Simulation summary

compound, space group, system, functional, remark, result, measured
LiRuGa2, "Fm-3m, No. 225", -, RPBE, -, a-axis lattice constant 6.1161 Å, a = 6.077 Å (diffraction)
bare amorphous HfO2, -, "HfCl4 adsorbed, 1.19 nm² cell", rev-vdW-DF2//r²SCAN+rVV10, this method missed its lab check on desorption; one patch of a glass that a learned potential made; the adsorbed molecule has a nearly broken bond, non-dissociative adsorption energy (negative if bound) -3.18 eV, -
a-InGaZnO4, -, "Zn atom (neighbours O at 1.90, 1.91 and 2.03 Å; H at 1.80 Å; nearest metal Ga at 3.07 Å; 1.8 Å from the defect) at an O vacancy holding one H (charge +1; as H on metal; the missing O was bonded to 1 In, 1 Ga and 1 Zn; nearest metals Zn at 1.9 Å, Ga at 2.0 Å, In at 2.2 Å, Ga at 2.6 Å and Ga at 2.9 Å)", HSE06 on r²SCAN geometries, such values missed their lab check; a learned potential made the glass, ⁶⁷Zn quadrupole coupling C_Q (eQV_zz/h) 19.6 MHz; ηQ 0.87, -
gas-phase reaction W(C2H4)(CO)5 → W(CO)5 + C2H4, -, -, a collision-limit estimate on ωB97M(2)//PBE0-D3(BJ), not checked against measurements, log10 of an upper bound on the high-pressure rate constant in s⁻¹ at 200 °C 1.3; log10 of an upper bound on the high-pressure rate constant in s⁻¹ at 300 °C 4.3; log10 of an upper bound on the high-pressure rate constant in s⁻¹ at 400 °C 6.3, -
gaseous Ir(EtCp)(C2H4), -, name: (ethylcyclopentadienyl)(ethylene)iridium, binary-encounter-Bethe (BEB) theory on Hartree-Fock orbitals with an ωB97M-V threshold, not checked against measurements; Hartree-Fock's electronic state may differ from DFT's, total ionization cross section at an incident electron energy of 50 eV 26.2 Å²; total ionization cross section at an incident electron energy of 70 eV 27.6 Å²; total ionization cross section at an incident electron energy of 100 eV 26.8 Å²; total ionization cross section at an incident electron energy of 200 eV 21.3 Å²; total ionization cross section at an incident electron energy of 500 eV 12.5 Å²; total ionization cross section at an incident electron energy of 1000 eV 7.57 Å², -
otherwise H-terminated Si(001)-(2×1), -, "reaction SiH3* + H* → SiH2* + H2(g) (elimination from an adsorbed fragment; the group's H leaves with the other site's H) at the two atoms of one dimer (Ge-SiH3 and Ge-H), periodic surface cell, 2.36 nm²", HSE06-D3(BJ)//r²SCAN+rVV10, not checked against measurements; a spin crossing wasn't calculated; a structure isn't fully relaxed; the path's product lies well above the lowest, "Eb,rev referenced to the adsorbed products 0.09 eV", -
"RuCp2 adsorbed on fluorinated wurtzite ZnO(10-10), with 11.9 F per nm²", -, "molecular adsorbate, areal density 0.75 nm⁻²", HSE06-D3//r²SCAN+rVV10, "not checked against measurements; the surface is metastable, as it has a lower form; a bond of the surface opens", adsorption energy (negative if bound) -1.15 eV, -
3C-carborundum, -, interstitial Mg atom, HSE06 + a hydrogenic model with r²SCAN's band mass, a lower state may be missing; this method missed its lab check, transition level ε(2+/1+) measured from the VBM 2.06 eV; transition level ε(2+/1+) measured down from the CBM 0.17 eV; transition level ε(1+/0) measured from the VBM 2.19 eV; transition level ε(1+/0) measured down from the CBM 0.04 eV, -
L12 Cu3Au, Pm-3m, r2SCAN structure, LAK, -, Fermi velocity averaged over the Fermi surface 11.1 ×10⁵ m/s, -
H interstitial in amorphous In-Ga-Zn-O (In:Ga:Zn = 1:3:2), -, averaged over samples, HSE06 (relaxed in HSE06) + transition-state theory with r²SCAN prefactors, "a learned potential made the glass; the activation energy is too high, to judge by measurements", "Arrhenius Ea of defect diffusivity D, charge +1, 100–400 °C 1.31 eV", -
otherwise H-covered Si(110), -, "reaction Si2H5* + H* → SiH2* + SiH4(g) (elimination from an adsorbed fragment; the group's SiH3 leaves with the other site's H, and its Si atom bonds to that site) at two bonded surface atoms (Si-Si2H5 and Si-H), 1.25 nm² cell", HSE06-D3(BJ)//r²SCAN+rVV10, not checked against measurements, "reaction energy ΔE with the products at infinite separation 1.81 eV; reaction energy (to the adsorbed products, before desorption) 1.58 eV; energy of desorption of the volatile reaction product 0.23 eV", -
bare Ir(111) surface, -, "adsorbed product of the step InMe3 → InMe2* + Me*, adsorption density 0.98 nm⁻²", r²SCAN on r²SCAN+rVV10 geometries, the product may have lower forms, surface work function in the presence of the adsorbate 4.96 eV, -
amorphous oxide with a metal composition of In:Ga:Zn = 1:3:6, -, "O atom (bonded to 1 Ga and 3 Zn; 3.76 Å from the defect) at interstitial H (charge +1; as a hydroxyl; nearest metals Ga at 2.4 Å, In at 2.6 Å, In at 2.6 Å, Zn at 2.7 Å and Zn at 2.9 Å)", LAK on r²SCAN geometries, such values missed their lab check; a learned potential made the glass, ¹⁷O quadrupole coupling C_Q (eQV_zz/h) -2.20 MHz, -
TiN, Fm-3m, Co on Ti's site at the top of the slip by 1/2[1-10] on (110), r2SCAN meta-GGA, not checked against measurements, "E_seg at the site nearest the fault plane, negative for binding -0.483 eV", -
Ca3Pd, "Pnma, No. 62", "r²SCAN geometry, c < a < b setting", LAK, -, ballistic conductance per unit area across the (001) plane 0.312 ×10¹⁵ S/m²; ballistic conductance per unit area across the (100) plane 0.299 ×10¹⁵ S/m²; ballistic conductance per unit area across the (010) plane 0.253 ×10¹⁵ S/m²; ballistic conductance per unit area across the (110) plane 0.285 ×10¹⁵ S/m²; ballistic conductance per unit area across the (101) plane 0.300 ×10¹⁵ S/m²; ballistic conductance per unit area across the (011) plane 0.297 ×10¹⁵ S/m², -
gaseous CH3CH2NHCH3, -, partial pressure 10 Pa in 100 Pa of N2, unimolecular rate theory on ωB97M-V//PBE0-D3(BJ), this method missed its lab check on main-group rates, "lg(k_upper / s⁻¹) at 100 °C, one-step unimolecular decomposition, sum over channels -25.6; lg(k_upper / s⁻¹) at 200 °C, one-step unimolecular decomposition, sum over channels -17.3; lg(k_upper / s⁻¹) at 300 °C, one-step unimolecular decomposition, sum over channels -11.6; lg(k_upper / s⁻¹) at 400 °C, one-step unimolecular decomposition, sum over channels -7.2; lower-limit temperature for total one-step unimolecular decomposition at 0.01 s⁻¹ 565 °C", -
gas-phase reaction BiH2Br → BiH2 + Br, -, -, PBE0-D3(BJ), not checked against measurements, "bond dissociation enthalpy, ΔH_298 252.9 kJ/mol; reaction entropy ΔSr (298 K, 1 bar) 118 J/(mol K)", -
product complex of the gas-phase protolysis CoCp2 + HCOOH → Co(HCOO)Cp + CpH, -, doublet state, ωB97X-D3(BJ), -, scissile Co–C bond distance 2.10 Å; Mayer bond order of the Co–C bond broken in the reaction 1.08; scissile H–O bond distance 4.25 Å; Mayer bond order of the H–O bond broken in the reaction 0.00; Co-O bond distance (bond that forms during the reaction) 1.93 Å; Mayer bond order of the Co–O bond formed in the reaction 0.77, -
h-boron nitride, -, "nitrogen–boron divacancy, at the measured lattice, charge -1, spin 1/2, about C2v symmetry, nucleus: B with 3 N at 1.44 to 1.47 Å, 2.87 Å from the atom with the most spin, mean of 2 alike", PBEsol on HSE06 geometries, -, a_iso(¹¹B) -1.07 MHz; A_dip(¹¹B) (A∥ = A_iso + 2A_dip) 0.69 MHz; boron-11 quadrupole coupling constant (QCC) 3.35 MHz; spin density integrated over the atom's Voronoi cell -0.002 electrons, -
one oxygen atom introduced into the amorphous Ti37Al27C36 structure, -, "in one cell, at the highest saddle of the easiest endless path, with nearby atoms Al 1.80, Al 1.87, Ti 1.96, Ti 2.46 Å away, without zero-point energy", r2SCAN meta-GGA, not checked against measurements; for H in metallic glasses such barriers are mostly above the measured ones; a learned potential made the glass, "activation energy of permeability (per atom, from triplet-state O2 gas) -3.36 eV", -
gaseous Sn(nBu)Cl2⁺, -, "singlet, cation of: butyldichlorotin", ωB97X-D3(BJ), -, net atomic charge of tin in the Hirshfeld scheme 0.73 e; Hirshfeld charge on the butyl ligand 0.40 e; net charge on each Cl atom from Hirshfeld population analysis -0.06 e, -
SiH2Cl2* dissociation to SiHCl2* + H* on Si-terminated PtSi(011) (cell axes ordered b < a < c), -, -, harmonic transition-state theory on rev-vdW-DF2, this method missed its lab check on barriers, "log10 of the rate constant of the forward reaction in s⁻¹ at 200 °C 9.2; log10 of the rate constant of the forward reaction in s⁻¹ at 300 °C 9.7; log10 of the rate constant of the forward reaction in s⁻¹ at 400 °C 10.1; log10 kb (s⁻¹ per site, unit coverages) at 300 °C -1.1; log10 γ at 300 °C, γ = reaction probability per gas-surface collision -3.1", -
reaction FeI(CO)3(g) + e⁻ → Fe(CO)3(g) + I⁻(g), -, -, r²SCAN-D4//ωB97X-D3(BJ), not checked against measurements; a ground state's spin is unsure, thermodynamic threshold energy at 0 K -0.56 eV, -
a-Ga2O3, -, "Ga atom (neighbours O at 1.82, 1.83, 1.86 and 1.89 Å; nearest metal Ga at 2.96 Å; 2.49 Å from the defect) at interstitial H (charge 0; as H on metal; nearest metals Ga at 1.8 Å, Ga at 2.5 Å, Ga at 2.5 Å, Ga at 2.8 Å and Ga at 3.0 Å)", r2SCAN meta-GGA, a learned potential made the glass; this method's Ga and In couplings were 30 to 70% too small in two measured radicals; the isotropic part lacks core polarization; this form is never the stable one in HSE06, isotropic ⁶⁹Ga hyperfine interaction A_iso -65.3 MHz; smallest-magnitude principal component of the ⁶⁹Ga HFC tensor -62.9 MHz; intermediate-magnitude ⁶⁹Ga A-tensor principal component -64.8 MHz; ⁶⁹Ga hyperfine tensor eigenvalue of greatest magnitude -68.2 MHz, -
gaseous SiF3(dmae), -, name: (2-dimethylaminoethoxy)trifluorosilane, ωB97M-V//ωB97X-D3(BJ), -, nitrogen 2p content of the orbital vacated by vertical electron removal 50 %; hydrogen 1s content of the orbital vacated by vertical electron removal 16 %; oxygen 2p content of the orbital vacated by vertical electron removal 13 %; carbon 2p content of the orbital vacated by vertical electron removal 8 %; fluorine 2p content of the orbital vacated by vertical electron removal 6 %; RMS radius of the orbital vacated by vertical ionization 1.8 Å, -
gas-phase reaction Al(nPr)Cl2 → AlHCl2 + propene, -, -, transition-state theory on r²SCAN-D4//PBE0-D3(BJ), not checked against measurements; the saddle lies below the separated products, "common logarithm of the unimolecular rate coefficient in the high-pressure limit (s⁻¹), 200 °C -0.8; common logarithm of the unimolecular rate coefficient in the high-pressure limit (s⁻¹), 300 °C 1.5; common logarithm of the unimolecular rate coefficient in the high-pressure limit (s⁻¹), 400 °C 3.2", -
second transition state in the aqueous cleavage of the Si-H bond of Si(SiH3)3-H (a cluster model of silicon) by HF2⁻ with NH4⁺, -, "3 further explicit waters, etchant at 1 mol/L, its parts already together, associative path; at this point: Si-H breaks and H transfer", ωB97M-V/SMD//B3LYP-D4, -, Si-H Wiberg bond order (bond to the leaving group) 0.27; intrinsic atomic orbital partial charge on the central silicon atom 0.42 e; IAO partial charge of the leaving hydrogen atom -0.28 e, -
one Hf atom on free-standing pristine monolayer 1H-WSe2, -, "where it lands, in a periodic sheet of 81 atoms", HSE06+rVV10 on r²SCAN+rVV10 geometries, -, "highest occupied level relative to vacuum on the atom side -3.98 eV; bottom empty electronic level, measured from the vacuum level on the side where the atom sits -3.40 eV", -
In-Ga-O in the amorphous phase (In:Ga at. ratio 1:1), -, "O atom (bonded to 4 In; 3.66 Å from the defect) at an O vacancy holding two H (charge +2; as one H on metal and a hydroxyl; the missing O was bonded to 2 In and 1 Ga; nearest metals Ga at 1.9 Å, In at 2.3 Å, In at 2.3 Å, Ga at 3.6 Å and In at 3.7 Å)", HSE06 on r²SCAN geometries, such values missed their lab check; a learned potential made the glass, ¹⁷O quadrupole coupling C_Q (eQV_zz/h) -3.43 MHz, -
wurtzite GaN co-doped with Be on 4.17% of cation sites and O on 4.17% of anion sites, -, "zero external stress, random alloy modelled by one Ga46Be2N46O2 SQS", r²SCAN+rVV10, not checked against measurements, static dielectric constant perpendicular to c at fixed strain 9.92; ε33^S (static) 10.60, -
rutile TiO2 with 1 Ti replaced by Mg and 1 oxygen vacancy in a supercell of 8 formula units, -, "lowest-energy configuration found, (101) film epitaxially strained to IrO2, space group P1, ideal rutile axes, single domain at 0 K and constant strain", DFT (PBEsol), "the same calculation in r2SCAN+rVV10 missed its lab check; for one orientation of the dopants; the cell is polar, so this may be a frozen ferroelectric's response; undoped rutile TiO2 comes out much too soft", mean static dielectric constant ε0 86.8; total (electronic + ionic) out-of-plane dielectric constant 96.4; zero-frequency relative permittivity along a 75.2; static dielectric constant along b 68.9; static εr along c 116, -
beryllium telluride (BeTe), "F-43m, No. 216", "laterally shifted antiphase boundary on (110), after a lateral shift from the ideal structure", LDA on r²SCAN geometries, not checked against measurements, fault energy per unit area 608 mJ/m², -